PET-OMat-S (machine-learned potential) run on TaAs₂ (I4/mmm) (remark: without LO-TO splitting) finished: highest optical phonon frequency at Γ = 199 cm⁻¹ [measured: TaAs2 (monoclinic, C2/m): highest zone-centre phonon = 286.3 cm⁻¹ (single crystal, 10 K, polarized Raman scattering)]
PBEsol run on TaWMo4Al2 (R-3m) (remark: without LO-TO splitting) finished: highest optical phonon frequency at Γ = 324 cm⁻¹
PBEsol run on Y5P4S (I4/m) (remark: without LO-TO splitting) finished: highest optical phonon frequency at Γ = 306 cm⁻¹
PBEsol run on PdRbCsS₂ (Imm2) (remark: without LO-TO splitting) finished: highest optical phonon frequency at Γ = 317 cm⁻¹
PBEsol run on GaHf₅ (Cmmm) (remark: without LO-TO splitting) finished: highest optical phonon frequency at Γ = 155 cm⁻¹
MACE-MPA-0 (machine-learned potential) run on Ni₂MgP₂ (I4/mmm) (remark: without LO-TO splitting) finished: highest optical phonon frequency at Γ = 491 cm⁻¹
PET-OMat-S (machine-learned potential) run on CuNiSc (I4mm) (remark: without LO-TO splitting) finished: highest optical phonon frequency at Γ = 255 cm⁻¹
PBEsol run on SnGa₂CdO₆ (C2/c) (remark: without LO-TO splitting) finished: highest optical phonon frequency at Γ = 746 cm⁻¹
MACE-MPA-0 (machine-learned potential) run on MnK₂GeF₆ (R3̄) (remark: without LO-TO splitting) finished: highest optical phonon frequency at Γ = 435 cm⁻¹
PBEsol run on Zr₂Ge (I4/mcm) (remark: without LO-TO splitting) finished: highest optical phonon frequency at Γ = 269 cm⁻¹
PBEsol run on Ni₂Ru₅ (R3̄m) (remark: without LO-TO splitting) finished: highest optical phonon frequency at Γ = 255 cm⁻¹
PBEsol run on Ca6Mg2O (Fm-3m) (remark: without LO-TO splitting) finished: highest optical phonon frequency at Γ = 251 cm⁻¹
MACE-MPA-0 (machine-learned potential) run on NiCa₂ (Pnma) (remark: without LO-TO splitting) finished: highest optical phonon frequency at Γ = 195 cm⁻¹
PET-MAD-S 1.6 (machine-learned potential) run on La3RhAu (Cmcm) (remark: without LO-TO splitting) finished: highest optical phonon frequency at Γ = 133 cm⁻¹
PET-OMat-S (machine-learned potential) run on In₄CuY₅ (P4/mmm) (remark: without LO-TO splitting) finished: highest optical phonon frequency at Γ = 146 cm⁻¹
SevenNet-0 (machine-learned potential) run on Zr₃Hf₂C₅ (C2/m) (remark: without LO-TO splitting) finished: highest optical phonon frequency at Γ = 628 cm⁻¹